DFT results

1. ordered CsBr0.5I0.5 (space group P4/mmm, #123), (110) surface, film 9.3 angstroms in thickness: HSE06@PBE calculated direct gap Eg,dir 4.501 eV
2. β-OPb, two-dimensional structure, 1L: HSE06+D3(BJ) calculated direct gap Eg,dir 3.786 eV [observed: bulk OPb (P4/nmm): smallest direct gap 2.84 eV (300 K, optical absorption)]
3. N5Sb3 (space group Cmcm, #63), (001) surface, film 15.6 angstroms in thickness: DFT (PBEsol) calculated direct gap Eg,dir 0.321 eV
4. AsClMgZn (space group P3m1, #156), two-dimensional structure, 1L: hybrid DFT (HSE06) calculated direct gap Eg,dir 0.546 eV